First-principles data

When CoCu2Ga [P4mm] is calculated with DFT-PBEsol, the density of states N(E) averaged over approximately E$_F$ ± 0.2 eV is 0.531 states/eV per atom, the avg. Fermi velocity v$_F$ is 3.753 10⁵ m/s, the DOS spin polarization near E$_F$ is 9.82 % and the largest local magnetic moment (spin contribution) is 0.279 Bohr magnetons.

When a sheet of GeS (-0.75% uniaxial strain along a shortest lattice vector) is calculated with DFT-PBE, the CBM depth below vacuum is 3.36 eV.

We ran PET-OMat-S (machine-learned potential) on rhombohedral ordered Sn$_{0.25}$Ge$_{0.75}$Te [R$\bar{3}$m, rhombohedral] (+2.4% equibiaxial strain in (10$\bar{1}$0)) and found that its V/N is 29.2 Å3/atom.

We ran r2SCAN+D3(BJ) on rhombohedral cadmium magnesium tin oxide (CdMgSn$_2$O$_6$) [R3, rhombohedral] (+2.4% equibiaxial strain in (11$\bar{2}$0)) (remark: doubtful: it includes the strain energy of another functional's geometry) and found that its strain energy is 24.01 meV atom⁻¹.

When monoclinic indium gallium aluminum phosphide (In$_2$GaAl$_2$P$_5$) [Cm, monoclinic] (under biaxial strain of +2.25% in the (100) plane, other dimensions fixed) is calculated with DFT-PBEsol, the harmonic mean of the directional hole effective masses is 0.230 m_0, the strain energy is 12.28 meV atom⁻¹ and the ⟨σ$_∥$⟩ (tension positive) is 3.811 GPa.

We ran DFT (LDA) on rhombohedral gallium antimonide (GaSb) [R$\bar{3}$m, rhombohedral] and found that its V/N is 28.0 Å3/atom.

When trigonal ordered PtS$_{1.4}$Se$_{0.6}$ [P3m1, trigonal] (ordered P3m1 structure with 10% unlike-atom pairs) is calculated with DFT-PBE (remark: doubtful: it includes the strain energy of another functional's geometry), the enthalpy of formation is -0.35 eV atom⁻¹.

We ran DFT-PBE on monoclinic ZrSi$_2$N$_4$ [Pm, monoclinic] (+1% [100] uniaxial strain) and found that its a-axis length is 7.935 angstrom, its b-axis length is 3.085 angstrom, its c-axis lattice parameter is 7.855 angstrom, its crystal density is 3.859 g/cm^3, its average nearest-neighbor distance is 1.802 angstrom and its smallest first-neighbour distance of silicon is 1.707 angstrom.

When ZrSi2 [Cmcm] is calculated with DFT (r2SCAN), the density of states N(E) averaged over approximately E$_F$ ± 0.2 eV is 0.197 states/eV per atom.

When rhombohedral Li$_2$GeWTe$_6$ [R3, rhombohedral] is calculated with rev-vdW-DF2, the density of states N(E) averaged over approximately E$_F$ ± 0.2 eV is 0.616 states/eV per atom.

When MgAgAs-type ScAuSn is calculated with DFT-PBE, the V/N is 23.0 Å3/atom. In the lab, it shows a volume of 22.04 Å³/atom (diffraction).

When orthorhombic magnesium zinc selenide (Mg$_5$ZnSe$_6$) [Cmmm, orthorhombic] is calculated with DFT-PBE (remark: without LO-TO splitting), the highest Γ-point phonon frequency is 211 cm⁻¹.

When LaYBr3Cl3 [P-6] (+2.25% biaxial strain in the (0001) plane) is calculated with DFT (r2SCAN), the CBM effective mass is 2.33 m_0.

We ran vdW-DF2 on monoclinic hafnium oxide (HfO$_2$) [C2/m, monoclinic] (+1.6% equibiaxial strain in (100)) and found that its calculated smallest direct gap is 4.744 eV. As measured, unstrained HfO2 (phase not stated) has a smallest direct gap of 5.9 eV.

We ran SevenNet-l3i5 (machine-learned potential) on tetragonal intermetallic PtCo$_2$Al$_6$ [P4/mmm, tetragonal] (at 6 GPa) and found that its V/N is 15.1 Å3/atom.

We ran DFT-PBEsol on monoclinic In$_4$AlP$_2$As$_3$ [C2, monoclinic] and found that its enthalpy of formation is -0.25 eV atom⁻¹.

We ran HSE06@PBE on Zn2GeSiN4 [P21] and found that its calculated smallest direct gap is 4.184 eV.

When rhombohedral gallium aluminum oxide (GaAlO$_3$) [R3m, rhombohedral] is calculated with TPSS, the V/N is 9.8 Å3/atom.

We ran DFT-PBE on Sr2ZrNbO6 [P4/mmm] and found that its K$_0$ is 162 GPa.

We ran GFN1-xTB (tight binding) on triclinic Mo$_6$PbSe$_4$S$_4$ [P$\bar{1}$, triclinic] (remark: doubtful: the average over energy may be far from the value at the Fermi level itself, and can even change the other way) and found that its density of states N(E) averaged over approximately E$_F$ ± 0.4 eV is 0.634 states/eV per atom.

We ran DFT-PBEsol on an atomically thin sheet of WMoSe$_3$Te (uniaxially strained in-plane by +1.5%, normal to a shortest lattice vector, remaining dimensions unchanged) (remark: doubtful) and found that its CBM depth below vacuum is 4.03 eV.

When tetragonal intermetallic Mn$_3$Co$_3$In$_2$ [P$\bar{4}$m2, tetragonal] is calculated with PET-OMat-S (machine-learned potential), the K$_0$ is 109 GPa.

We ran PBE0 on monoclinic ordered SnS$_{0.25}$Se$_{0.75}$ [Pm, monoclinic] and found that its calculated smallest direct gap is 1.903 eV. Experimentally, SnS0.25Se0.75 (alloy, Pnma) has a band gap of 0.99 eV (77 K).

When α-NaAlO2 [R-3m] (-0.5% uniaxial strain along [1-100]) is calculated with PBE+D3, the calculated smallest direct gap is 5.052 eV.